First-principles data

KMoPO$_5$Cl in P4/nmm, Si dopant on a P site, substituted fraction x = 1/4 by HISS (remark: doubtful: the result may have an error that comes from the set-up or the analysis) → largest spin moment on one atom 0.399 μB
La$_3$Cu$_2$BiO$_8$ in P4mm by GGA-PBEsol → largest spin moment on one atom 0.000 μB
rhombohedral chromic chloride in R$\bar{3}$ by rev-vdW-DF2 → largest spin moment on one atom 2.842 μB [experiment: ordered moment = 2.86 μB (for Cr, at 5.5 K, by neutron diffraction, on a single crystal)]
CoSb$_2$O$_3$Br$_2$ in P$\bar{1}$ by rVV10 (remark: not the ground state) → largest spin moment on one atom 2.447 μB
sodium nickel dioxide (110) in P2$_1$/c, 11.7 Å thick by r²SCAN+rVV10 → largest spin moment on one atom 1.433 μB
molybdenum trichloride oxide in C2 by r²SCAN+rVV10 (remark: doubtful: the result may have an error that comes from the set-up or the analysis) → largest spin moment on one atom 0.465 μB
V₂TiMoO₈ in Cmm2, #35, (100) surface, 9.7 Å film by HSE → largest spin moment on one atom 1.547 μB
Ba2MnTe3 in Pnma by GGA-PBEsol (remark: not the ground state) → largest spin moment on one atom 4.204 μB
Pt$_2$NiCu$_3$ in C2/m, Fe dopant on a Pt site, substituted fraction x = 1/12 by WC → largest spin moment on one atom 3.045 μB
Ti$_3$VO$_8$ in C222 by HSE → largest spin moment on one atom 0.949 μB
VCoSi (11$\bar{2}$0) in R$\bar{3}$m, 5.6 Å thick by GGA-PBEsol → largest spin moment on one atom 1.609 μB
CuSO4 in P-42c, (101) surface, 3.9 Å film by r²SCAN → largest spin moment on one atom 0.636 μB
FePd2O6 in P-31m, sheet, 3 layers by rVV10 → largest spin moment on one atom 1.665 μB
YbIr, (110) film, about 12 Å thick, with Co for the outermost Ir by GGA-PBEsol (remark: 4f moments left out) → largest spin moment on one atom 1.394 μB
VAlF$_5$ (001) in Immm, 3.8 Å thick by r²SCAN+D3(BJ)-ATM → largest spin moment on one atom 2.505 μB
chromium diarsenide (110) in Cmc2$_1$, 8.8 Å thick by HSE → largest spin moment on one atom 3.482 μB
RuTlF$_6$ (11$\bar{2}$0) in R$\bar{3}$m, 3.8 Å thick by optPBE-vdW → largest spin moment on one atom 2.070 μB
Sr$_2$CuFeO$_3$S in P4/nmm by HSE → largest spin moment on one atom 4.025 μB [experiment: ordered moment = 3.42 μB (for Fe, 1.5 K, neutron powder diffraction)]
RbH$_4$VO$_2$F$_4$ in C2/c by r²SCAN → largest spin moment on one atom 1.627 μB
LiVSi2O6 in C2/c, (001) surface, 4.9 Å film by GGA-PBEsol → largest spin moment on one atom 1.521 μB
Ba$_5$Co$_5$O$_{14}$ in P$\bar{3}$m1 by MGGAC (remark: doubtful) → largest spin moment on one atom 3.125 μB
TbSeO3Cl in Pnma, (010) surface, 3.5 Å film by HISS → largest spin moment on one atom 5.868 μB
ordered Hf$_{0.5}$Ti$_{0.5}$VO$_4$, (100)-cut slab, around 10 Å in thickness, indices relative to the ordered structure's axes by HSE → largest spin moment on one atom 0.868 μB
GdLuO$_3$ in Pnma by GGA-PBEsol → largest spin moment on one atom 6.847 μB
U$_3$Pd$_3$Sb$_4$ in I$\bar{4}$3d by DFT-LDA → largest spin moment on one atom 1.904 μB
BaEuFe$_2$O$_5$ in P4/mmm by HSE (remark: not the ground state) → largest spin moment on one atom 6.043 μB
ordered Rb$_{1.5}$K$_{0.5}$CuP in Pm, neutral Rb-site vacancy (site 2 of 3), supercell of 32 atoms by r²SCAN+rVV10 → largest spin moment on one atom 0.056 μB
Sc$_2$ZnSnN$_4$ in Pm, neutral Sn-site vacancy, supercell of 32 atoms by r²SCAN → largest spin moment on one atom 0.678 μB
TiVO$_4$ in P$\bar{1}$ by LDA+U → largest spin moment on one atom 0.981 μB
Cu$_4$As$_4$ClF$_{19}$ in P1 by r²SCAN+D3(BJ) (remark: not the ground state) → largest spin moment on one atom 0.788 μB
Rb$_3$CrH$_6$ in Fm$\bar{3}$m by GGA-PBEsol → largest spin moment on one atom 2.234 μB
M-YTaO4 in C2/c, H substituting for O (3-fold site), 1 in 16 by GGA-PBEsol (remark: doubtful: differences from other cells or methods may come from unequal k-meshes, smearings or other settings) → largest spin moment on one atom 0.286 μB